Simulation summary

tetragonal SrCu2O2 [#141] (-1% (001) biaxial strain) was studied in PET-OMat-S (machine-learned potential), where its strain energy per atom equals 0.839 meV/atom and its mean biaxial stress (tension positive) equals -0.905 GPa. trigonal Au3Ag4Ni2In3 [#156] was studied in HSE06 hybrid DFT, where its DOS within ~0.4 eV of EF equals 0.325 states/eV per atom. HfCo4Ge6 [I-42m] (-0.5% uniaxial strain along [110]) was studied in r2SCAN meta-GGA, where its DOS within ~0.4 eV of EF equals 0.481 states/eV per atom, its strain energy per atom equals 0.120 meV/atom and its σ_uniaxial (tensile > 0) equals -0.468 GPa. Within MACE-MPA-0+D3(BJ) (machine-learned potential), tetragonal MgGa2GeN4 [#121] is found to have an atomic volume of 11.6 Å3/atom. cubic Rh7Cd [#225] was studied in DFT-LDA, where its DOS within ~0.2 eV of EF equals 1.226 states/eV per atom. cubic ScPtAuAl [#216] was studied in r2SCAN meta-GGA, where its formation energy equals -0.95 eV/atom. Within optPBE-vdW, BeZnTe2 [Pm] is found to have a directional harmonic mean hole mass ⟨1/mh*⟩⁻¹ of 0.348 mₑ. Within r2SCAN meta-GGA, trigonal NbMo2Si3C6 [#156] is found to have a crystal density of 5.187 g/cm3, a mean NN distance of 1.942 angstrom, an a of 3.162 angstrom, a unit-cell parameter c of 16.31 angstrom and an average distance from the Nb site to its 4 nearest neighbors of 2.050 angstrom. Within DFT (PBEsol), trigonal Nb3WSi2C6 [#156] is found to have a formation energy of 0.20 eV/atom. Within r2SCAN meta-GGA, tetragonal LuCoC2 [#129] is found to have a formation energy of -0.38 eV/atom. Within r2SCAN+D3(BJ), FeSCl7 [P1] is found to have a magnetic moment of 0.56 μ_B/atom. Within HSE06 hybrid DFT, cubic CsAsCl6 [#216] (lattice fixed to that of CsVCl6) is found to have a mean NN distance of 2.435 angstrom and an average distance from the As site to its 6 nearest neighbors of 2.253 angstrom. Within mTASK, CS2 [Pnma] (remark: doubtful) is found to have an electron band mass of 1.77 mₑ. Within PET-OMAD-S (machine-learned potential), monoclinic ordered InP0.5As0.5 [#6] (+1.5% (100) biaxial strain) is found to have an atomic volume of 27.3 Å3/atom. tetragonal Ni2CuSb [#123] was studied in PET-OMat-S (machine-learned potential), where its C44 equals 59.75 GPa, its Hill-averaged Poisson ratio equals 0.356, its aggregate compressional wave velocity VP equals 4.711 km s⁻¹, its shear sound speed (polycrystalline) equals 2.227 km s⁻¹ and its Debye temperature derived from elastic moduli equals 314.0 K. Within MACE-MPA-0 (machine-learned potential), orthorhombic Zr2Zn3Ga [#69] is found to have an atomic volume of 17.4 Å3/atom. Within HSE06 hybrid DFT, monoclinic PbZn4S2Te3 [#8] (lattice fixed to that of CdZn4S2Te3) is found to have a theoretical bandgap energy of 2.02 eV. Within HSE12, tetragonal AgIn5 [#140] (at a pressure of 1 GPa) is found to have an atomic volume of 24.5 Å3/atom. tetragonal CoCu5Al [#107] was studied in DFT (PBEsol), where its DOS within ~0.2 eV of EF equals 0.587 states/eV per atom, its spin polarisation of the electronic states near the Fermi level equals -48.70 % and its maximum local spin moment equals 1.558 μB. Within r2SCAN meta-GGA, monoclinic Ta2O5 [#12] (-2.25% (010) biaxial strain) is found to have a theoretical bandgap energy of 3.56 eV. Experimentally, unstrained Ta2O5 (phase not stated) has a band gap of 4.2 eV (300 K). trigonal Cs2AgCoCl6 [#164] was studied in DFT (PBEsol), where its directional harmonic mean hole mass ⟨1/mh*⟩⁻¹ equals 3.335 mₑ, its Voigt–Reuss–Hill shear modulus equals 5.49 GPa, its Young's modulus (Voigt–Reuss–Hill average) equals 14.00 GPa, its C11 equals 25.52 GPa and its C12 equals 7.69 GPa. hexagonal Pb3S2Te [#186] was studied in DFT (PBEsol), where its lowest zone-centre optic mode frequency (negative when imaginary) equals 13.75 1/cm, its mean high-frequency relative permittivity equals 9.893 and its long-wavelength index of refraction (isotropic average) equals 3.145. hexagonal CaBi2HfO6 [#187] was studied in HSE06 hybrid DFT, where its formation energy equals -2.04 eV/atom. Within r2SCAN meta-GGA, trigonal ordered In0.5Ga0.5P [#156] (+3% biaxial (0001) strain at constant perpendicular cell length) is found to have an electron band mass of 0.16 mₑ. As measured, In0.5Ga0.5P (alloy, F-43m) has an electron mass of 0.092 m_e (film, optically detected cyclotron resonance).